With r2SCAN, we obtain for UAuSb$_{2}$ [P4/nmm, tetragonal] a N(E) within ~0.4 eV of E$_{F}$ of 0.792 states/eV per atom and a maximum local spin moment of 2.445 μ_B. With LDA, we obtain for MnCo$_{2}$B$_{4}$ [Immm, orthorhombic] (↑↑↓↓ spin order) a V/N of 7.3 Å3/atom. Calculations on Ti$_{2}$Sn [P6$_{3}$/mmc, hexagonal] (+1.2% [1$\bar{1}$00]/[0001] shear strain) with PET-MAD-S 1.6 (machine-learned potential) yield an elastic strain energy of 0.465 meV atom⁻¹ and a τ$_{shear}$ of 0.685 GPa. With r2SCAN, we obtain for Ta$_{5}$Mn$_{4}$Ni [P4/mmm, tetragonal] an elastic stiffness c44 of 89.76 GPa, a ν$_{H}$ of 0.319, a longitudinal sound speed in the polycrystalline material of 5.250 km/s, a transverse elastic wave velocity in the polycrystal of 2.706 km/s and an elastic-constant Debye temperature T$_{D}$ of 373.0 K. With r2SCAN, we obtain for InO [P4$_{1}$2$_{1}$2, tetragonal] an average electron effective mass of 0.62 m0. With HSE06, we obtain for C6H14F2N2O10Sn2 [P-1] (at 2 GPa) a calculated energy gap of 3.76 eV. Calculations on Ca$_{2}$Pt$_{6}$Si [C2/m, monoclinic] with PBEsol yield an elastic-constant Debye temperature T$_{D}$ of 271.2 K. With PET-MAD-S 1.6 (machine-learned potential), we obtain for In5AlP6 [Pm] a V/N of 24.8 Å3/atom. Calculations on Ga$_{3}$Al$_{4}$As$_{4}$Sb$_{3}$ [R3m, rhombohedral] with r2SCAN yield a ΔE$_{f}$ of -0.40 eV per atom. Calculations on SrZrTeO$_{6}$ [P312, trigonal] with N12 yield an ε(0) of 11.6. With MS-PBEl, we obtain for BaSr$_{2}$CaTe$_{4}$ [P2/m, monoclinic] a ΔE$_{f}$ of -1.80 eV per atom. With r2SCAN+D3(BJ), we obtain for C$_{4}$N$_{5}$S$_{3}$ [P$\bar{1}$, triclinic] (under 4.5 GPa) a V/N of 11.6 Å3/atom. In the lab, C4N5S3 (P21/c) at ambient pressure shows a volume of 13.66 Å³/atom (293 K, diffraction). Calculations on Co$_{2}$Sn$_{3}$ [P$\bar{4}$c2, tetragonal] with LDA (remark: doubtful) yield a spin polarisation in the vicinity of the Fermi level of -6.56 % and a maximum local spin moment of 0.385 μ_B. With HSE06, we obtain for Nb$_{2}$SnS$_{6}$ [C2/m, monoclinic] a calculated energy gap of 0.00 eV. With PET-OMAD-S (machine-learned potential), we obtain for Ti$_{3}$Pt$_{4}$Bi$_{4}$ [I$\bar{4}$2m, tetragonal] (-2% isotropic strain within the (100) plane) a V/N of 22.2 Å3/atom. Calculations on monoclinic VNiCl₄I₂ [#12] with r2SCAN+rVV10 yield a ΔE$_{f}$ of -1.10 eV per atom. Calculations on InMoN$_{2}$ [R$\bar{3}$m, rhombohedral] with PBEsol+SOC yield a N(E) within ~0.2 eV of E$_{F}$ of 0.588 states/eV per atom. Calculations on ScTe2 [Immm] (+0.5% uniaxial strain along [010]) with r2SCAN yield a V/N of 27.6 Å3/atom. Calculations on Pu$_{4}$BiPb$_{3}$ [Pm$\bar{3}$m, cubic] with PET-OMat-S (machine-learned potential) (remark: not the ground state) yield a VRH shear modulus G of 11.31 GPa, a Young's modulus E in the Hill approximation of 31.43 GPa, an elastic stiffness c11 of 119.6 GPa, an elastic stiffness c12 of 11.32 GPa, an elastic stiffness c44 of 0.43 GPa and a ν$_{H}$ of 0.390. With OFR2, we obtain for MnCuCoAl [F$\bar{4}$3m, cubic] a ΔE$_{f}$ of -0.22 eV per atom. With PBEsol, we obtain for PbMgF$_{4}$ [Cmcm, orthorhombic] (at the lattice parameters of BaMgF$_{4}$) a calculated energy gap of 4.94 eV. With HSEsol, we obtain for AgCo$_{4}$Ni$_{3}$ [P3m1, trigonal] (remark: doubtful: the run may have ended in a false, metastable or unconverged electronic or spin state) a N(E) within ~0.2 eV of E$_{F}$ of 0.258 states/eV per atom, a spin polarisation in the vicinity of the Fermi level of -18.65 % and a maximum local spin moment of 2.149 μ_B. Calculations on Al$_{2}$PAs [P$\bar{4}$m2, tetragonal] (at the lattice parameters of Ga$_{2}$PAs) with PBEsol+D3(BJ) yield a calculated direct band gap of 1.312 eV. With PBEsol, we obtain for CeFeSi [P4/nmm, tetragonal] a V/N of 17.4 Å3/atom. With LDA+U, we obtain for cubic Cs₂UI₆ (cesium uranium iodide) [#225] a total magnetic moment per atom of 0.22 Bohr magnetons per atom. With rVV10, we obtain for Hf$_{3}$V$_{2}$Se$_{9}$Te [P3m1, trigonal] a calculated energy gap of 0.00 eV. Calculations on Mn5FePt2Ni8 [P-1] (-2% biaxial strain in the (001) plane) with HSEsol yield a calculated energy gap of 0.00 eV. With PBEsol+DMFT, we obtain for Mn$_{2}$CoPt$_{2}$Pd$_{3}$ [Amm2, orthorhombic] (under 20 GPa) a long-time d-shell moment in the paramagnet (maximum over sites) of 3.667 μ_B and a largest instantaneous d-electron local moment of 3.812 μ_B. With PBEsol, we obtain for Ga$_{3}$PAsSb [P3m1, trigonal] (uniaxially strained by -2% along [0001]) a calculated energy gap of 0.00 eV. Calculations on D022 VAl$_{3}$ with r2SCAN yield an elastic stiffness c13 of 52.87 GPa, an elastic stiffness c33 of 287.4 GPa, an elastic stiffness c44 of 116.2 GPa, a ν$_{H}$ of 0.172, a longitudinal sound speed in the polycrystalline material of 8.615 km/s and a transverse elastic wave velocity in the polycrystal of 5.421 km/s. With HSE06, we obtain for Ni$_{5}$Si [Pmmn, orthorhombic] (nonmagnetic calculation) a N(E) within ~0.4 eV of E$_{F}$ of 0.670 states/eV per atom. Calculations on Pd$_{9}$InSn$_{2}$ [P4/mmm, tetragonal] with MVS yield a 589 nm reflectivity of 69.58 %, a 589 nm refractive index of 2.557, an imaginary refractive index (589 nm) of 4.579, a 193 nm refractive index of 1.343 and an imaginary refractive index (193 nm) of 1.483.